{"compound": "SrHe2TiF6", "space_group": "Fm-3m", "method": "SevenNet-l3i5 (machine-learned potential)", "formation energy from the elements [eV atom⁻¹]": -2.91}
{"compound": "tetragonal SbVZr", "space_group": "I4/mmm", "method": "AM05", "remark": "doubtful: it includes the strain energy of another functional's geometry", "formation energy from the elements [eV atom⁻¹]": -0.49}
{"compound": "rhombohedral ordered Na0.5Li0.5SnI3", "space_group": "R3", "method": "r²SCAN", "formation energy from the elements [eV atom⁻¹]": -1.01}
{"compound": "trigonal Al2CaGe2O8", "space_group": "P-3", "method": "WC", "remark": "doubtful: it includes the strain energy of another functional's geometry", "formation energy from the elements [eV atom⁻¹]": -2.44}
{"compound": "monoclinic ordered Cd0.4Hg0.4Zn0.2S0.2Te0.8", "space_group": "Cm", "method": "r²SCAN", "formation energy from the elements [eV atom⁻¹]": -0.43}
{"compound": "NaIO3", "space_group": "R3m", "method": "GGA-PBEsol", "formation energy from the elements [eV atom⁻¹]": -0.94, "experiment": "NaIO3 (Pnma): formation enthalpy = -481.8 kJ/mol, or -0.9987 eV/atom (298.15 K, National Bureau of Standards evaluation of thermochemical measurements)"}
{"compound": "trigonal ordered Zn0.5Hg0.5Te", "space_group": "P3m1", "method": "r²SCAN", "formation energy from the elements [eV atom⁻¹]": -0.35}
{"compound": "tetragonal AuBaCaLa2", "space_group": "P4/mmm", "method": "HSE", "remark": "doubtful: it includes the strain energy of another functional's geometry", "formation energy from the elements [eV atom⁻¹]": -0.21}
{"compound": "hexagonal N3TiVW", "space_group": "P-6", "method": "HSE", "remark": "doubtful: it includes the strain energy of another functional's geometry", "formation energy from the elements [eV atom⁻¹]": -1.17}
{"compound": "cubic Ta3Te", "space_group": "Pm-3n", "method": "r²SCAN", "formation energy from the elements [eV atom⁻¹]": 0.05}
{"compound": "orthorhombic IrN2SnSr2", "space_group": "Pmmm", "method": "HSE", "remark": "doubtful: it includes the strain energy of another functional's geometry", "formation energy from the elements [eV atom⁻¹]": -0.40}
{"compound": "orthorhombic GeTe4Ti", "space_group": "P21212", "method": "r2SCAN+SOC", "remark": "doubtful: it includes the strain energy of another functional's geometry", "formation energy from the elements [eV atom⁻¹]": -0.29}
{"compound": "monoclinic ordered GaSe0.75S0.25", "space_group": "Cm", "method": "BEEF-vdW", "formation energy from the elements [eV atom⁻¹]": -0.63}
{"compound": "rhombohedral ordered Ba0.5Ca0.5SO4", "space_group": "R-3", "method": "HSE", "remark": "doubtful: it includes the strain energy of another functional's geometry", "formation energy from the elements [eV atom⁻¹]": -2.30}
{"compound": "tetragonal As4BiGa3In2", "space_group": "I-4m2", "method": "r²SCAN", "formation energy from the elements [eV atom⁻¹]": -0.29}
{"compound": "rhombohedral GeIrSr2", "space_group": "R3m", "method": "r²SCAN", "formation energy from the elements [eV atom⁻¹]": -0.55}
{"compound": "ScAlN2", "space_group": "Pmmn", "method": "rev-vdW-DF2", "remark": "doubtful: it includes the strain energy of another functional's geometry", "formation energy from the elements [eV atom⁻¹]": -1.75}
{"compound": "tetragonal KLiMgTe2", "space_group": "I-4m2", "method": "GGA-PBEsol", "formation energy from the elements [eV atom⁻¹]": -1.01}
{"compound": "triclinic AgCu3Ge2S4Te2", "space_group": "P1", "method": "SG4", "formation energy from the elements [eV atom⁻¹]": -0.19}
{"compound": "CsScO2", "space_group": "P4/nmm", "method": "vdW-DF-cx", "formation energy from the elements [eV atom⁻¹]": -3.01}
{"compound": "Zn2SnSiAs4", "space_group": "I-42m", "method": "PET-OMAD-S (machine-learned potential)", "formation energy from the elements [eV atom⁻¹]": -0.15}
{"compound": "In2Al3P2Sb3", "space_group": "R3m", "method": "r2SCAN+SOC", "formation energy from the elements [eV atom⁻¹]": -0.30}
{"compound": "tetragonal MoPdTi4", "space_group": "P4/mmm", "method": "r²SCAN", "formation energy from the elements [eV atom⁻¹]": -0.24}
{"compound": "trigonal GaHKP", "space_group": "P3m1", "method": "r2SCAN+D4", "formation energy from the elements [eV atom⁻¹]": -0.49}